First-principles data

Y2MoN2O2 (space group P-6m2), at p = 2.5 GPa by r²SCAN → net magnetic moment μ 0.16 μB per atom
VSe (space group Cmcm), at p = 8 GPa by GGA-PBE → net magnetic moment μ 0.00 μB per atom
CrNbS4 (space group Cmmm), AFM, alternating (110) planes by GGA-PBEsol → net magnetic moment μ 0.00 μB per atom
AuNi2 (space group I4/mmm), AFM, alternating (110) planes by GGA-PBEsol → net magnetic moment μ 0.00 μB per atom
Mo3ReS4Se4 (space group P3m1), -2.25% biaxial strain parallel to (0001), zero out-of-plane strain by vdW-DF2 → net magnetic moment μ 0.02 μB per atom
Ru5Co (space group P-3m1), biaxially strained by +3% in the (0001) plane by r²SCAN → net magnetic moment μ 0.27 μB per atom
SnReS4 (space group P3m1) by LDA → net magnetic moment μ 0.13 μB per atom
Sr2Co3O5 (space group C2/m) by r²SCAN → net magnetic moment μ 0.00 μB per atom
CaMnSO2 (space group P4/mmm), at p = 2 GPa by revTPSS → net magnetic moment μ 0.00 μB per atom
Cs2CoSiO4 (space group Cmc21), ferromagnetic configuration by HSE06 → net magnetic moment μ 0.38 μB per atom
bcc Fe (space group Im-3m) by LDA → net magnetic moment μ 1.95 μB per atom; vs expt.: saturation moment per atom = 2.2 μB (bulk)
Fe2Co2Pd3Ni (space group P2/m), biaxially strained by -0.8% in the (001) plane by WC → net magnetic moment μ 1.41 μB per atom
Fe2Pt2Ni3 (space group I4/mmm) by GGA-PBE → net magnetic moment μ 1.15 μB per atom
MnFeNi6 (space group P4/mmm), biaxially strained by -3% in the (001) plane by GGA-PBE → net magnetic moment μ 1.19 μB per atom
CoFe (space group Cmmm), +0.5% uniaxial strain along [001] by SCAN → net magnetic moment μ 2.33 μB per atom; vs expt.: unstrained Fe0.5Co0.5 (Pm-3m): saturation moment per atom = 2.42 μB (magnetization)
CoCuHg2 (space group P4/mmm) by LAK → net magnetic moment μ 0.44 μB per atom
CaRuO2S (space group P4/mmm) by GGA-PBEsol (remark: doubtful) → net magnetic moment μ 0.11 μB per atom
AgCrS2 (space group R3m) by LDA → net magnetic moment μ 0.74 μB per atom
MnCo (space group P4/mmm), using the MnPd cell parameters by GGA-PBE → net magnetic moment μ 0.57 μB per atom
rhombohedral BiFeO3 (space group R3c), at p = 2.5 GPa by HSE06 → net magnetic moment μ 0.00 μB per atom; vs expt.: BiFeO3 (perovskite): saturation moment per atom = 0.01 μB (in a saturating field, 5 K, weak ferromagnetism of canted antiferromagnet, epitaxial film, SQUID magnetometry)
spinel Co2SiO4, biaxially strained by -1.5% in the (001) plane by LDA → net magnetic moment μ 0.86 μB per atom
MnCo3 (space group Pmmm) by LDA (remark: doubtful) → net magnetic moment μ 0.26 μB per atom; vs expt.: Co0.75Mn0.25 (alloy, Fm-3m): saturation moment per atom = 0.5 μB (magnetisation)
corundum-type Cr2O3 by LAK → net magnetic moment μ 0.00 μB per atom
VNbSe4 (space group P-6m2), on the lattice of VNbS4 by PBE+D3(BJ) → net magnetic moment μ 0.14 μB per atom